Simulation summary

Crystal & Symmetry & Method & Remark & Cell volume per atom [Å^3/atom] & observed \\
\hline
Cs2KMoBr3Cl3 & Fmm2 & PBEsol & - & 33.1 & - \\
orthorhombic SnNi$_{3}$ & Pmmn, orthorhombic & r²SCAN & - & 12.6 & SnNi3 (Fm-3m): volume = 13.37 Å³/atom (diffraction) \\
orthorhombic Pt$_{4}$La$_{2}$Mg$_{3}$Ca & C222, orthorhombic & SCAN+rVV10 & - & 21.6 & - \\
tetragonal AlGaAg$_{2}$Y & P4/nmm, tetragonal & r²SCAN & - & 19.7 & - \\
NbCoC2 & P4/mmm & HSE06 & - & 9.8 & - \\
BaPo & Fm-3m & MS2 & - & 45.6 & - \\
monoclinic BiLuO$_{4}$ & P2/c, monoclinic & HSE06 & doubtful & 12.6 & - \\
Rb2MoO2S2 & C2/c & PET-OMAD-S (machine-learned potential) & - & 24.9 & - \\
monoclinic CuAuK$_{4}$AsP & Cm, monoclinic & PBEsol & - & 27.0 & - \\
tetragonal Ni$_{2}$MoHg & P4/mmm, tetragonal & PET-OMat-S (machine-learned potential) & - & 14.4 & - \\
monoclinic SrHBr$_{2}$ & Pm, monoclinic & r²SCAN & - & 26.6 & - \\
tetragonal Ni$_{3}$PtFe$_{3}$Mn & P4mm, tetragonal & SevenNet-0 (machine-learned potential) & - & 12.1 & - \\
tetragonal Zn$_{2}$WTi$_{5}$ & I4/mmm, tetragonal & PET-MAD-S 1.6 (machine-learned potential) & - & 15.9 & - \\
monoclinic GaAl$_{3}$Si$_{2}$O$_{10}$ & Cm, monoclinic & PBEsol & - & 9.5 & - \\
monoclinic In$_{2}$Ni$_{4}$Ti$_{3}$ZrSb$_{2}$ & C2, monoclinic & PBEsol & - & 17.3 & - \\
La2H4BrCl & P2/m & HSE06+D3 & - & 18.1 & - \\
orthorhombic Zn$_{6}$Se$_{4}$TeS & C222, orthorhombic & PBEsol & - & 22.7 & - \\
Hf6Zn4InPb & I4/mmm & HSE12s & - & 19.7 & - \\
trigonal PdCs$_{2}$TeO$_{6}$ & P$\bar{3}$m1, trigonal & HSE06 & - & 19.6 & - \\
trigonal Ga$_{2}$ZnAu$_{2}$La & P$\bar{3}$m1, trigonal & PET-MAD-S 1.6 (machine-learned potential) & - & 19.9 & - \\
orthorhombic GaCu$_{6}$Ag & Amm2, orthorhombic & PET-MAD-S 1.6 (machine-learned potential) & - & 12.6 & - \\
monoclinic Bi$_{2}$EuCa$_{3}$Sb$_{4}$ & Cm, monoclinic & PBEsol & - & 29.6 & - \\
orthorhombic GaZr$_{3}$Se & Cmcm, orthorhombic & HSE06 & - & 21.0 & - \\
cubic NiBe$_{6}$O$_{8}$ & Fm$\bar{3}$m, cubic & r²SCAN & - & 6.6 & - \\
Sr2NiRu3Ge4 & C222 & SOGGA & - & 18.2 & - \\
monoclinic Sb$_{3}$As$_{5}$Te$_{6}$ & Pm, monoclinic & LDA & doubtful: it relaxed to a cell whose proportions differ from the given one's by over 8% & 27.0 & - \\
tetragonal AlAu$_{8}$ & I4/mmm, tetragonal & PET-OMAD-S (machine-learned potential) & - & 16.7 & - \\
Rh4P4SeS3 & R3 & HSE06 & - & 15.1 & - \\
monoclinic Sc$_{3}$LuC$_{2}$F$_{4}$ & Cm, monoclinic & PET-MAD-S 1.6+D3(BJ) (machine-learned potential) & doubtful: it relaxed to a cell whose proportions differ from the given one's by over 8% & 12.5 & - \\
Ba3Nb2TiO9 & P-3m1 & PBEsol & - & 13.2 & - \\
SrBi2HfO6 & R3 & PBEsol & - & 15.4 & - \\
rhombohedral In$_{3}$Se$_{3}$S & R$\bar{3}$m, rhombohedral & PET-MAD-S 1.6 (machine-learned potential) & - & 26.8 & - \\